Mg<sub>3</sub>NiP<sub>8</sub>Si<sub>4</sub> (C2); r2SCAN; bulk modulus B<sub>0</sub>: 82 GPa
K<sub>3</sub>Pt<sub>4</sub>Sn<sub>4</sub> (I-43m); r2SCAN; bulk modulus B<sub>0</sub>: 69 GPa
NbSbSi (P4/nmm); r2SCAN; bulk modulus B<sub>0</sub>: 142 GPa
Ag<sub>3</sub>HgPd<sub>4</sub> (C2/m); r2SCAN; bulk modulus B<sub>0</sub>: 138 GPa
BiSb<sub>3</sub>Te<sub>6</sub> (R-3m); r²SCAN+rVV10; bulk modulus B<sub>0</sub>: 30 GPa [lab value: BiSb3Te6 (alloy, R-3m): bulk modulus 39 GPa (ultrasonic pulse-echo)]
Ca<sub>2</sub>NbO<sub>6</sub>Tl (P2<sub>1</sub>/c); PBEsol; bulk modulus B<sub>0</sub>: 141 GPa
InPt<sub>4</sub>Sc (Amm2); r2SCAN; bulk modulus B<sub>0</sub>: 192 GPa
Mn4AlSi3N8 (P1); r2SCAN; bulk modulus B<sub>0</sub>: 186 GPa
Y5Hf3N8 (R-3m); r²SCAN+rVV10; bulk modulus B<sub>0</sub>: 213 GPa
HfSn2 (P6222); r2SCAN; bulk modulus B<sub>0</sub>: 102 GPa
Mg<sub>3</sub>N<sub>2</sub> (Ia-3); r2SCAN; bulk modulus B<sub>0</sub>: 119 GPa
NbO<sub>5</sub>Sb (P-1); r2SCAN; bulk modulus B<sub>0</sub>: 129 GPa
Pt<sub>3</sub>Sb<sub>4</sub>Th<sub>3</sub> (I-43d); r2SCAN; bulk modulus B<sub>0</sub>: 121 GPa
L21 InPd<sub>2</sub>Sc; r2SCAN; bulk modulus B<sub>0</sub>: 133 GPa
Sn3GeS8 (P-3m1); r²SCAN+rVV10; bulk modulus B<sub>0</sub>: 37 GPa
CaMn<sub>2</sub>O<sub>4</sub> (Pnma); r²SCAN+U; bulk modulus B<sub>0</sub>: 137 GPa